* beta-RbCO<sub>2</sub>(010) surface, 5.6 Å film: r2SCAN meta-GGA work function 3.60 eV
* RbLuO<sub>2</sub> in P6<sub>3</sub>/mmc, V<sub>Lu</sub><sup>0</sup> defect, 32-atom cell: HSE06 hybrid DFT computed widest gap near the Fermi level 3.534 eV, computed gap between filled and empty levels 0.000 eV, net spin moment of the cell 3 μB, largest spin moment on one atom 0.441 μB
* Ga5P2As2Sb in Cm: DFT (PBEsol) electron effective mass 0.05 m_e
* FeCo<sub>3</sub>Al<sub>2</sub> in P4/mmm, Cu<sub>Co</sub> defect (8-fold site), 1 in 12: r2SCAN meta-GGA largest spin moment on one atom 2.976 μB
* H2MnSeO5 in C2/c, neutral Mn-on-Se antisite, 36-atom cell: r2SCAN meta-GGA (remark: not the ground state) net spin moment of the cell 21 μB, largest spin moment on one atom 4.194 μB
* RuB in Immm: r2SCAN meta-GGA density of states within about 0.4 eV of the Fermi level 0.310 states/eV per atom
* HfZrNbS<sub>6</sub> in P312: rVV10 bulk modulus 42 GPa
* MgLa2SnO6 in R-3, (11-20) surface, 5.7 Å film: HSE06 hybrid DFT computed band gap 4.31 eV
* MgCdZn<sub>2</sub>Te<sub>4</sub> in Fmm2: r2SCAN meta-GGA volume 31.4 Å³/atom
* Sc<sub>3</sub>ZnN(110) surface in Cmcm, 9.4 Å film: r2SCAN meta-GGA surface energy 1.48 J/m2
* Y3Sc4N7 in R-3m, neutral Y vacancy (site 2 of 2), 42-atom cell, from the pure elements: r2SCAN meta-GGA formation energy 9.21 eV
* Cd<sub>3</sub>Zn<sub>2</sub>Te<sub>5</sub>(100) surface in I-4m2, 8.9 Å film: HISS computed band gap 2.60 eV [lab value: Zn0.40Cd0.60Te (alloy, F-43m): band gap = 1.84 eV (film, 4.5 K, exciton photoluminescence plus binding energy)]
* Y5Te in P4/mmm, Br substituting for Te, 1 in 4: HSE06 hybrid DFT density of states within about 0.4 eV of the Fermi level 1.102 states/eV per atom
* In<sub>3</sub>GaAsSb<sub>3</sub>(11-20) surface in R3m, 8.9 Å film: r²SCAN+D3(BJ) electron affinity 3.85 eV
* Ga<sub>2</sub>Se<sub>2</sub>Te in I4<sub>1</sub>md, Ti<sub>Ga</sub> defect, 1 in 16: r²SCAN+rVV10 (remark: doubtful: it includes the strain energy of another functional's geometry) substitution energy -0.31 eV
* Y<sub>2</sub>MnPt<sub>3</sub>Si<sub>4</sub> in P-4m2: r2SCAN meta-GGA density of states within about 0.4 eV of the Fermi level 0.482 states/eV per atom
* Ba<sub>6</sub>Ag<sub>5</sub>Ga in C2/m: r²SCAN+SOC density of states within about 0.4 eV of the Fermi level 0.760 states/eV per atom
* LaRhGa in P4/nmm, Ge<sub>Ga</sub> defect, 1 in 8: r2SCAN meta-GGA density of states within about 0.4 eV of the Fermi level 0.657 states/eV per atom
* Tl3In2I5 in C2/m: PET-OMat-S (machine-learned potential) volume 44.5 Å³/atom
* Be2Si2PAs3 in C2, Ge substituting for As (site 1 of 2), 4.17% Ge: r2SCAN meta-GGA lattice constant a 11.76 Å, lattice constant b 5.286 Å, lattice constant c 5.275 Å, mean distance from the doped site to its 4 nearest neighbours 2.310 Å, change in volume per atom 0.045 %
* PdGa<sub>5</sub> in I4/mcm: r2SCAN meta-GGA (remark: doubtful) density of states within about 0.4 eV of the Fermi level 0.216 states/eV per atom
* Cs<sub>2</sub>PdAuO<sub>4</sub>(010) surface in Amm2, 7.8 Å film: BLYP density of states within about 0.2 eV of the Fermi level 0.752 states/eV per atom
* TaPd2Cu in I4/mmm: PET-OMAD-S (machine-learned potential) elastic constant C44 95.24 GPa, Poisson's ratio (Hill average) 0.337
* β-gallium monoselenide in P6<sub>3</sub>/mmc, Cr<sub>Ga</sub> defect, 1 in 16: r²SCAN+D3(BJ) (remark: doubtful) substitution energy 1.39 eV